Compound; Symmetry; System; Functional; Cell volume per atom [A^3/atom]; experimental value
Ir4LiCsSi4; P4/mmm; -; PBE; 20.3; -
SrSn3S4; Cm; -; r2SCAN; 26.3; -
GdNiAl2; Cmcm; -; r2SCAN; 18.0; -
Al2Be4Ba2O9; P-62c; -; r2SCAN; 11.0; -
Mg2BaF6; C2/m; -; r2SCAN; 15.2; -
LaTeF; P-6m2; -; r2SCAN; 24.4; -
YCl; R-3m; -; r²SCAN+rVV10; 27.6; -
Ga4CrVHf; I-4m2; -; r2SCAN; 15.4; -
RuLaPO; P4/nmm; -; PBE; 17.6; -
Pt; Fm-3m; no spin; r²SCAN+rVV10; 15.1; Pt (Fm-3m): volume 15.08 Å³/atom (diffraction)
Co2TbSi2; I4/mmm; -; r2SCAN; 14.5; volume 14.82 Å³/atom (diffraction)
LaCI; C2/m; -; r²SCAN+rVV10; 28.4; -